Computed values

1T-NbS2, ultrathin sheet, 1 layer thick
functional: r2SCAN
theoretical band gap: 0.0 eV
measured: bulk NbS2 (P63/mmc): band gap = 0 eV (a metal, no gap)

tungsten boride W2B (space group I4/mcm, tetragonal), neutral W vacancy, supercell size: 24 atoms
functional: r2SCAN
density of states within about 0.4 eV of the Fermi level: 0.462 states/eV per atom

Ge7Si5 (space group Cm, monoclinic), neutral Si vacancy (site 4 of 5), supercell size: 36 atoms
functional: LDA
theoretical gap between filled and empty levels: 0.000 eV

zinc indium aluminum oxide ZnInAlO4 (space group Imma, orthorhombic), neutral Zn vacancy, supercell size: 28 atoms
functional: PBEsol
net spin moment of the cell: 2 μB
largest spin moment on one atom: 0.431 μB

ordered Sn0.5Ge0.5O2 (space group P-421m, tetragonal), Al-for-Sn substitution, substitution level 1/4
functional: PBEsol
lattice constant a: 4.560 Å
lattice constant c: 6.025 Å
mean distance from the doped site to its 6 nearest neighbours: 1.938 Å
change in volume per atom: -2.969 %

Cd3Mg3S3Te2Se (space group P31m, trigonal), neutral Se-on-Te antisite, supercell size: 36 atoms
functional: PBE
mean outward shift of the defect site's first shell of neighbours: -0.149 Å
largest shift of a host atom: 0.154 Å

anti-CdI2-type Ta2C(10-10), 8.0-Å-thick slab
functional: r2SCAN
surface energy: 3.8 J/m²

ordered PbS0.5Se0.5(110) (space group P4mm, tetragonal), 15.3-Å-thick slab
functional: PBE
mean distance to the nearest neighbour: 2.852 Å
distance between the film's outermost nuclei: 12.21 Å
shortest distance between two atoms: 2.766 Å